{"compound": "tetragonal SrCuO2", "system": "at 4 GPa", "method": "HSE12s+SOC", "calculated band gap [eV]": 0.00, "lab value": "SrCuO2 (Cmcm): optical gap 1.42 eV (roughly, for light polarised along the Cu–O chains, at 300 K, by optical absorption and photoreflectance, on a single crystal)"}
{"compound": "C6H10Br2HgN2S4", "space_group": "P-1", "method": "PBEsol+D3(BJ)", "calculated band gap [eV]": 2.90}
{"compound": "CaSbO3", "space_group": "C2/m", "system": "on the lattice of SrSbO3", "method": "HSE06", "calculated band gap [eV]": 2.21}
{"compound": "RbIBr2", "space_group": "R-3m", "method": "HSE06", "calculated band gap [eV]": 3.06}
{"compound": "CoAu3In4", "space_group": "P-3m1", "method": "HSE06", "calculated band gap [eV]": 0.00}
{"compound": "C10H8Br2Cl2N2Pt", "space_group": "P-1", "system": "at 1 GPa", "method": "rVV10", "calculated band gap [eV]": 1.76}
{"compound": "PtPdSi", "space_group": "Amm2", "system": "+3% uniaxial strain along [100]", "method": "r²SCAN", "calculated band gap [eV]": 0.00}
{"compound": "RuO4", "space_group": "C2/c", "system": "-3% biaxial strain in the (100) plane", "method": "GW (G0W0@r2SCAN)", "calculated band gap [eV]": 4.62}